DFT results

Compound; Space group; System; Method; Remark; Result; measured
lanthanum titanium aluminum oxide (La3Ti2AlO9); #123; +2% (100) biaxial strain, out-of-plane dimension fixed; r2SCAN; -; "near-Fermi-level density of states (DOS, window half-width ≈ 0.4 eV) 0.356 states/eV per atom; energy difference ΔE with respect to the unstrained lattice 13.38 meV/atom; average in-plane stress (σxx + σyy)/2 (tensile > 0) 8.609 GPa"; -
Fe-Ir-Pd compound Fe2IrPd; #123; (001) in-plane biaxial strain of -1.6%; PBE; doubtful: the average over energy may be far from the value at the Fermi level itself, and can even change the other way; near-Fermi-level density of states (DOS, window half-width ≈ 0.4 eV) 0.833 states/eV per atom; -
iron distannide; #69; -; rSCAN; -; "near-Fermi-level density of states (DOS, window half-width ≈ 0.4 eV) 0.401 states/eV per atom; maximum site-projected spin moment 2.437 μ_B"; FeSn2 (I4/mcm): ordered moment 1.7 μB (for Fe, at 5 K)
FeZn13; C2/m; +1.5% biaxial strain in the (001) plane, other dimensions held; AM05; -; near-Fermi-level density of states (DOS, window half-width ≈ 0.4 eV) 0.283 states/eV per atom; -
L10 CoPt; -; ISPIN = 1; r2SCAN; -; near-Fermi-level density of states (DOS, window half-width ≈ 0.4 eV) 1.994 states/eV per atom; -
W2GeSi3; Cmmm; -2% uniaxial strain along [100]; PBEsol; -; "near-Fermi-level density of states (DOS, window half-width ≈ 0.4 eV) 0.170 states/eV per atom; energy difference ΔE with respect to the unstrained lattice 6.487 meV/atom; uniaxial stress σ (positive in tension) -7.714 GPa"; -
CuCo3; P-6m2; at 20 GPa; PBEsol; -; "near-Fermi-level density of states (DOS, window half-width ≈ 0.4 eV) 0.984 states/eV per atom; maximum site-projected spin moment 1.469 μ_B"; -
Ni6GeSi5; Pmm2; -2.4% biaxial strain in the (001) plane; PBEsol; -; "near-Fermi-level density of states (DOS, window half-width ≈ 0.4 eV) 0.277 states/eV per atom; energy difference ΔE with respect to the unstrained lattice 13.96 meV/atom; average in-plane stress (σxx + σyy)/2 (tensile > 0) -7.758 GPa"; -
hafnium zirconium tungsten oxide (HfZrW2O8); #21; -; RPBE; doubtful; near-Fermi-level density of states (DOS, window half-width ≈ 0.4 eV) 0.403 states/eV per atom; -
HfW3Mo2N6; C2/m; -3.6% biaxial strain in the (001) plane; PBE; -; "near-Fermi-level density of states (DOS, window half-width ≈ 0.4 eV) 0.382 states/eV per atom; energy difference ΔE with respect to the unstrained lattice 64.04 meV/atom; average in-plane stress (σxx + σyy)/2 (tensile > 0) -28.24 GPa"; -
Na9Ga4; Cmcm; +1% biaxial strain in the (001) plane; r2SCAN+D4; doubtful; near-Fermi-level density of states (DOS, window half-width ≈ 0.4 eV) 0.370 states/eV per atom; -
HfOs2; P63/mmc; +1.5% uniaxial strain along [11-20]; PBE; -; "near-Fermi-level density of states (DOS, window half-width ≈ 0.4 eV) 0.909 states/eV per atom; energy difference ΔE with respect to the unstrained lattice 3.485 meV/atom; uniaxial stress σ (positive in tension) 4.222 GPa"; -
cadmium tin selenide (CdSn5Se6); #35; -; rVV10; -; near-Fermi-level density of states (DOS, window half-width ≈ 0.4 eV) 0.179 states/eV per atom; -
CN2Nb3; #59; -; LDA; -; near-Fermi-level density of states (DOS, window half-width ≈ 0.4 eV) 0.462 states/eV per atom; -
Nb4S7Se; Cm; -; r2SCAN+rVV10; doubtful; near-Fermi-level density of states (DOS, window half-width ≈ 0.4 eV) 0.638 states/eV per atom; -
S7SeSn5Zn3; #156; fixed Cd5Zn3S7Se cell; PBE; -; near-Fermi-level density of states (DOS, window half-width ≈ 0.4 eV) 0.212 states/eV per atom; -